{"compound": "intermetallic HfTiBi₄", "space_group": "I422, No. 97", "method": "r2SCAN+rVV10", "volume [A^3/atom]": 24.9}
{"compound": "NaV₃(PO₄)₃", "space_group": "Ima2, No. 46", "measured": "NaV3(PO4)3 (Imma): volume = 11.77 Å³/atom (diffraction)", "method": "r2SCAN+U", "volume [A^3/atom]": 11.8}
{"compound": "Cu₂CdB₂O₆", "space_group": "P2₁/c, No. 14", "measured": "volume = 10.79 Å³/atom (diffraction)", "method": "r2SCAN+U", "volume [A^3/atom]": 11.0}
{"compound": "nickel aluminum germanide Ni₅Al₂Ge", "space_group": "I4/mmm, No. 139", "method": "r²SCAN", "volume [A^3/atom]": 11.4}
{"compound": "PdSiTe₃", "space_group": "C2/m, No. 12", "method": "r2SCAN+rVV10", "volume [A^3/atom]": 29.8}
{"compound": "intermetallic Ti₅Ta", "space_group": "Cm, No. 8", "method": "r²SCAN", "volume [A^3/atom]": 17.5}
{"compound": "CuS₂O₇", "space_group": "P1̄, No. 2", "method": "r²SCAN", "volume [A^3/atom]": 13.7}
{"compound": "intermetallic Hf₃NiBe₂Al₃", "space_group": "P6̄2m, No. 189", "method": "r²SCAN", "volume [A^3/atom]": 15.1}